Simulation summary

crystal & space group & system & theory & remark & computed minimum direct energy gap [eV] & measured \\
\hline
α-GeSe & Pnma & 2D slab, N = 3 layers & LDA & - & 0.860 & GeSe (Pnma): smallest direct gap 1.52 eV (nanostructure, 4 layers, diffuse reflectance) \\
9R-ZnS & R3m & (112̄0) facet, 3.7-Å-thick slab & HSE06 & - & 4.287 & bulk ZnS (sphalerite, F-43m): band gap 3.67 eV \\
B20 RuGe & P213 & - & HSE03 & doubtful: the step to a band edge, which was taken from another method's bands, may not hold here & 0.490 & band gap 0.15 eV (B20 cubic, ceramic, electrical resistivity) \\
MoSTe & P3̄m1 & 2D slab, 1 ML & LDA & - & 1.576 & - \\
CuPt-type InGaP₂ & - & (112̄0) facet, 4.0-Å-thick slab & PBE+D3(BJ) & - & 2.141 & bulk Ga0.5In0.5P (CuPt-ordered, R3m): band gap 1.85 eV (298 K, ordered alloy, smallest gap observed) \\
PbSnSeTe & R3m & (112̄0) facet, 8.9-Å-thick slab & PBE0@PBE & - & 1.963 & - \\
Pb₄CdSTe₄ & R3m & (112̄0) facet, 8.8-Å-thick slab & PBEsol & - & 1.109 & - \\
TiSnS4 & Imma & (110) surface, 5.0 Å film & PBEsol & - & 0.726 & - \\